Calculated properties

Within PET-MAD-S 1.6 (machine-learned potential), VHf2TaSi4 (Pmmm, No. 47) (at 3 GPa) is found to have a cell volume per atom of 15.5 Å³ per atom.
Mg8Pd2Ag4SnSi (C2/m, No. 12) (at 3 GPa) was studied in DFT-r2SCAN, where its cell volume per atom equals 17.2 Å³ per atom.
Within DFT-PBEsol, Ce2Ru2Al2C (C2/m) (-0.5% uniaxial strain along [100]) is found to have a lattice parameter along the a axis of 10.71 Å, a lattice parameter b of 4.251 Å, a c-axis lattice parameter of 7.076 Å, a calculated density of 7.151 g/cm³, a mean distance to the closest neighbouring atom of 2.274 Å and a min. Al–1NN distance of 2.459 Å.
C4H8N2O2Se (P-1) (+3% uniaxial strain along [010], other dimensions held) was studied in HSE06+D3, where its calculated minimum direct band gap equals 3.575 eV, its hole effective mass (harmonic mean over directions) equals 4.705 m_e and its uniaxial stress (tension positive) equals 0.370 GPa.
C15 ScIr2 (Fd-3m, No. 227) (on the lattice of UIr2) was studied in DFT-HSE06, where its calculated bandgap equals 0.00 eV. As measured, unstrained ScIr2 (Fd-3m) has a band gap of 0 eV (a metal, no gap).
FeNi5 (Pmmm, No. 47) was studied in WC, where its electronic DOS in a window of about ±0.2 eV centered on the Fermi energy equals 1.130 states/eV per atom, its spin polarization around the Fermi energy equals -69.02 % and its max. atomic spin moment ms equals 2.638 μ_B.
Within DFT-r2SCAN, AgScSe2 (P4_2/m, No. 84) is found to have a K0 of 12 GPa.
Within MACE-MPA-0 (machine-learned potential), Sn6Se5S (P-62m, No. 189) is found to have a K0 of 45 GPa.
Ca2ZnWO6 (R3, No. 146) was studied in mTASK, where its calculated minimum direct band gap equals 4.098 eV.
W3CrB4 (Imm2, No. 44) (-0.75% uniaxial strain along [100]) was studied in DFT-PBEsol, where its electronic DOS in a window of about ±0.2 eV centered on the Fermi energy equals 0.432 states/eV per atom, its strain energy equals 0.852 meV/atom and its uniaxial stress (tension positive) equals -3.489 GPa.
WMo3S6Se2 (Imm2, No. 44) (+1.8% shear strain between [001] and [100]) was studied in GFN1-xTB (tight binding) (remark: doubtful: it relaxed to a cell whose proportions differ from the given one's by over 8%), where its calculated minimum direct band gap equals 0.838 eV.
Within HSE06+D3(BJ), C12H12S4 (P2_1/c, No. 14) (at 1 GPa) is found to have a calculated minimum direct band gap of 2.275 eV and a hole effective mass (harmonic mean over directions) of 0.774 m_e.
Sr2VS4 (I4/mmm) was studied in DFT-r2SCAN, where its total magnetic moment per atom equals 0.14 Bohr magnetons per atom.
Within DFT-PBEsol, Ta5Mn2 (C2/m, No. 12) is found to have a K0 of 231 GPa.
Within DSH, Sr2AuAsO6 (C2/m, No. 12) is found to have a calculated bandgap of 4.33 eV.
Within PET-OMat-S (machine-learned potential), TaTi2SiC4 (P3m1, No. 156) (remark: without LO-TO splitting) is found to have a maximum zone-center phonon frequency (no LO-TO splitting) of 765 cm⁻¹.
Ta3Ru2CN4 (P3m1, No. 156) was studied in BEEF-vdW, where its cell volume per atom equals 10.9 Å³ per atom.
SrIn2O4 (I4/mmm, No. 139) was studied in r²SCAN+D3(BJ), where its cell volume per atom equals 13.7 Å³ per atom. Measurements on SrIn2O4 (Pnma) find a volume of 13.10 Å³/atom (diffraction).
TcPt3O6 (Cmmm, No. 65) (-3% biaxial strain in the (010) plane) was studied in PET-MAD-S 1.6 (machine-learned potential) (remark: doubtful: it relaxed to a cell whose proportions differ from the given one's by over 8%), where its strain energy equals 22.33 meV/atom and its direction-averaged in-plane stress σip (positive for tension) equals -10.40 GPa.
Ta2PtSi2 (Immm, No. 71) (on the lattice of Zr2PtSi2) was studied in DFT-PBEsol, where its Debye temperature from elastic constants equals 306.8 K.
Within evGW@r²SCAN, CaS2C2O6F6 (R-3) (+2.4% biaxial strain in the (0001) plane) is found to have a calculated bandgap of 11.22 eV.
Within rigid-ion Morse (force field), orthorhombic tridymite (SiO2) (C222_1, No. 20) is found to have a cell volume per atom of 15.2 Å³ per atom. Measurements on it find a volume of 15.08 Å³/atom (diffraction).
Within DFT (LDA), Ca5Pt4 (C2/m, No. 12) (+2.25% biaxial strain in the (001) plane) (remark: doubtful: the k-mesh, or the interpolation on it, may be too coarse) is found to have an electronic DOS in a window of about ±0.2 eV centered on the Fermi energy of 0.289 states/eV per atom.
Within r²SCAN+rVV10, Mo3VSe4Te4 (Pm) (-1.5% uniaxial strain along [010]) is found to have a distance from Te to its farthest first-shell neighbor of 2.733 Å and an average transverse strain of 0.346 %.
K5PdAgO2 (P4/mmm, No. 123) (-1% uniaxial strain along [001]) was studied in DFT-HSE06, where its calculated bandgap equals 1.00 eV.
Ta5WFe4 (P4/mmm, No. 123) (at 3 GPa) was studied in r²SCAN+rVV10, where its cell volume per atom equals 14.6 Å³ per atom.
Within optB88-vdW, Ca3AsClBr2 (P4/mmm, No. 123) is found to have an electron effective mass m* of 0.40 m_e.
Sc4Sb2AsP (P-3m1, No. 164) was studied in MACE-MPA-0 (machine-learned potential), where its formation energy per atom equals -1.18 eV/atom.
Within MACE-MPA-0 (machine-learned potential), CeCuPO (R-3m, No. 166) is found to have a K0 of 117 GPa.
Within r²SCAN+rVV10, cubic BaRuO3 (at 12 GPa) is found to have a calculated bandgap of 0.00 eV.
Within DFT-HSE06, HfSe2 (P4_2/nmc, No. 137) is found to have a calculated bandgap of 0.80 eV. Experimentally, HfSe2 (1T) has a band gap of 1.1 eV (indirect).
Within PET-OMAD-S (machine-learned potential), CsGaTe2 (Ama2) is found to have a lowest q = 0 optical phonon frequency ν_opt (minus sign if imaginary) of 17.81 cm⁻¹.